DFT results

[EAM (force field)] TiAu4 (I4/m): volume per atom = 17.4 Å3/atom
[GGA-PBEsol] monoclinic C1 N2 Nb2 W2 (C2, No. 5), C2 site ordering: formation enthalpy = -0.57 eV atom⁻¹
[r²SCAN] hexagonal Mn1 Mo1 P2 (P6_3/mmc, No. 194): net spin moment = 0.61 μB/atom
[r²SCAN+D3(BJ)] trigonal Nb1 S2 Se4 Te2 W3 (P3m1, No. 156): formation enthalpy = -0.61 eV atom⁻¹
[GGA-PBEsol] rhombohedral Co2 Ni2 Pt3 (R3m, No. 160): formation enthalpy = 0.02 eV atom⁻¹
[GGA-PBEsol] tetragonal As1 Ba2 Cs2 P1 (P4mm, No. 99): strong optical absorption onset E_onset at 10 μm⁻¹ = 1.845 eV, R(589 nm) = 35.89 %, n(589 nm) = 3.746, extinction coefficient at 589 nm = 0.921, extinction coefficient at 193 nm = 1.089, lowest q = 0 optical phonon frequency ν_opt (minus sign if imaginary) = 20.85 cm^-1
[optPBE-vdW] tetragonal Ca1 Mn1 O2 (P4/mmm, No. 123), up-up-down-down antiferromagnetic order: net spin moment = 0.00 μB/atom
[HSE] orthorhombic copper zinc tin selenide (Pmn2_1, No. 31): calculated band gap Eg = 0.72 eV [experiment: Cu2ZnSnSe4 (tetragonal (kesterite or stannite), I-4): band gap 0.95 eV (300 K, spectroscopic ellipsometry)]